{"compound": "C12H14O7", "space_group": "P21", "method": "HSE06 hybrid DFT", "computed least direct gap [eV]": 5.38, "computed band gap with spin-orbit coupling [eV]": 5.38}
{"compound": "Li2Ge3Br8", "space_group": "C2/m", "method": "HSE06 hybrid DFT", "computed least direct gap [eV]": 3.29, "computed band gap with spin-orbit coupling [eV]": 3.24}
{"compound": "Y2O2(CN2)", "space_group": "P-3m1", "method": "GW (G0W0@r2SCAN)", "computed least direct gap [eV]": 5.95, "quasiparticle weight at valence top": 0.79, "quasiparticle weight at conduction bottom": 0.85, "computed band gap with spin-orbit coupling [eV]": 5.92, "computed least direct gap with spin-orbit coupling [eV]": 5.94}
{"compound": "CuGaF6", "space_group": "R-3", "method": "HSE06 hybrid DFT", "computed least direct gap [eV]": 3.90}
{"compound": "Ba2AgSb2", "space_group": "C2/m", "method": "HSE06 hybrid DFT", "computed least direct gap [eV]": 0.30, "computed band gap with spin-orbit coupling [eV]": 0.23, "computed least direct gap with spin-orbit coupling [eV]": 0.29}
{"compound": "Sr3Cu2O5", "space_group": "Immm", "method": "HSE06 hybrid DFT", "computed least direct gap [eV]": 3.28}
{"compound": "TeO2", "space_group": "P-1", "method": "HSE06 hybrid DFT", "computed least direct gap [eV]": 3.88, "computed band gap with spin-orbit coupling [eV]": 3.76, "computed least direct gap with spin-orbit coupling [eV]": 3.84, "expt.": "TeO2 (P41212): band gap 3.58 eV (powder, 295 K, diffuse reflectance); TeO2 (alpha-TeO2 (paratellurite), P41212): smallest direct gap 3.79 eV (powder, diffuse reflectance spectroscopy)"}
{"compound": "RbBaAlTe3", "space_group": "Cmcm", "method": "r2SCAN+rVV10", "computed least direct gap [eV]": 1.27, "computed band gap with spin-orbit coupling [eV]": 1.21}
{"compound": "CaCl2", "space_group": "P42/mnm", "method": "HSE06 hybrid DFT", "computed least direct gap [eV]": 6.92, "computed band gap with spin-orbit coupling [eV]": 6.92, "expt.": "CaCl2 (Pnnm): band gap 10.5 eV (single crystal, XPS and quantum yield)"}
{"compound": "C8H9F8N4NiP", "space_group": "P4/nmm", "method": "HSE06 hybrid DFT", "computed least direct gap [eV]": 3.66}
{"compound": "MgBr2·H2O", "space_group": "Pnma", "method": "HSE06 hybrid DFT", "computed least direct gap [eV]": 5.77, "computed band gap with spin-orbit coupling [eV]": 5.62, "computed least direct gap with spin-orbit coupling [eV]": 5.62}
{"compound": "monoclinic Li3AlF6", "method": "HSE06 hybrid DFT", "computed least direct gap [eV]": 10.45, "computed band gap with spin-orbit coupling [eV]": 10.45}
{"compound": "3R-TaS2", "method": "HSE06 hybrid DFT", "computed least direct gap [eV]": 0.55}
{"compound": "GaSb", "space_group": "R-3m", "method": "r2SCAN+rVV10", "computed least direct gap [eV]": 0.45, "computed band gap with spin-orbit coupling [eV]": 0.00, "expt.": "GaSb (F-43m): band gap 0.8 eV (80 K, optical absorption edge); GaSb (zincblende, F-43m): band gap 0.81 eV (4 K)"}
{"compound": "C7H7Cl2CuN7", "space_group": "P-1", "method": "HSE06 hybrid DFT", "computed least direct gap [eV]": 2.97}
{"compound": "Sr2AgBiS4", "space_group": "P2/m", "method": "r2SCAN+rVV10", "computed least direct gap [eV]": 1.25, "computed band gap with spin-orbit coupling [eV]": 0.78}
{"compound": "KLiPbF6", "space_group": "P-31c", "method": "r2SCAN meta-GGA", "computed least direct gap [eV]": 4.45, "computed band gap with spin-orbit coupling [eV]": 4.46}
{"compound": "Cs2AgScI6", "space_group": "Fm-3m", "method": "HSE06 hybrid DFT", "computed least direct gap [eV]": 3.17, "computed band gap with spin-orbit coupling [eV]": 2.85, "computed least direct gap with spin-orbit coupling [eV]": 3.10}
{"compound": "CaLaAgS3", "space_group": "Cmcm", "method": "r2SCAN meta-GGA", "computed least direct gap [eV]": 2.31}
{"compound": "K2NbO2F3", "space_group": "Pnma", "method": "HSE06 hybrid DFT", "computed least direct gap [eV]": 4.75, "computed band gap with spin-orbit coupling [eV]": 4.75}
{"compound": "NaZnVO4", "space_group": "I-4", "method": "HSE06 hybrid DFT", "computed least direct gap [eV]": 5.10, "computed band gap with spin-orbit coupling [eV]": 4.89}
{"compound": "Cs2PdCl4", "space_group": "P4/mmm", "method": "GW (G0W0@r2SCAN)", "computed least direct gap [eV]": 4.62, "quasiparticle weight at valence top": 0.77, "quasiparticle weight at conduction bottom": 0.79, "computed band gap with spin-orbit coupling [eV]": 4.51, "computed least direct gap with spin-orbit coupling [eV]": 4.51}
{"compound": "FrMn2O4", "space_group": "P-1", "method": "r2SCAN+U", "computed least direct gap [eV]": 0.71, "computed band gap with spin-orbit coupling [eV]": 0.51}
{"compound": "BaBi2SnS6", "space_group": "R3", "method": "HSE06 hybrid DFT", "computed least direct gap [eV]": 1.94, "computed band gap with spin-orbit coupling [eV]": 1.03, "computed least direct gap with spin-orbit coupling [eV]": 1.27}
{"compound": "Na2MnHf2Se6", "space_group": "C2/m", "method": "HSE06 hybrid DFT", "computed least direct gap [eV]": 1.91, "computed band gap with spin-orbit coupling [eV]": 1.90}
{"compound": "Li5Fe3Sn2O10", "space_group": "P-1", "method": "HSE06 hybrid DFT", "computed least direct gap [eV]": 1.71, "computed band gap with spin-orbit coupling [eV]": 1.65}
{"compound": "TlCuZrSe3", "space_group": "Cmcm", "method": "HSE06 hybrid DFT", "computed least direct gap [eV]": 1.09, "computed band gap with spin-orbit coupling [eV]": 0.99, "computed least direct gap with spin-orbit coupling [eV]": 1.04}
{"compound": "AgPbScF6", "space_group": "P-31c", "method": "HSE06 hybrid DFT", "computed least direct gap [eV]": 5.27, "computed band gap with spin-orbit coupling [eV]": 4.82, "computed least direct gap with spin-orbit coupling [eV]": 4.92}
{"compound": "Cu3NbTe3S", "space_group": "R3m", "method": "HSE06 hybrid DFT", "computed least direct gap [eV]": 2.15, "computed band gap with spin-orbit coupling [eV]": 1.39, "computed least direct gap with spin-orbit coupling [eV]": 2.13}
{"compound": "FeSbO2F2", "space_group": "C2/c", "method": "HSE06 hybrid DFT", "computed least direct gap [eV]": 2.38, "computed band gap with spin-orbit coupling [eV]": 2.32}
{"compound": "SnAs2Te4", "space_group": "Cmcm", "method": "HSE06 hybrid DFT", "computed least direct gap [eV]": 0.40, "computed band gap with spin-orbit coupling [eV]": 0.00}
{"compound": "RbNaFe2I8", "space_group": "P-3", "method": "HSE06 hybrid DFT", "computed least direct gap [eV]": 2.36, "computed band gap with spin-orbit coupling [eV]": 2.15}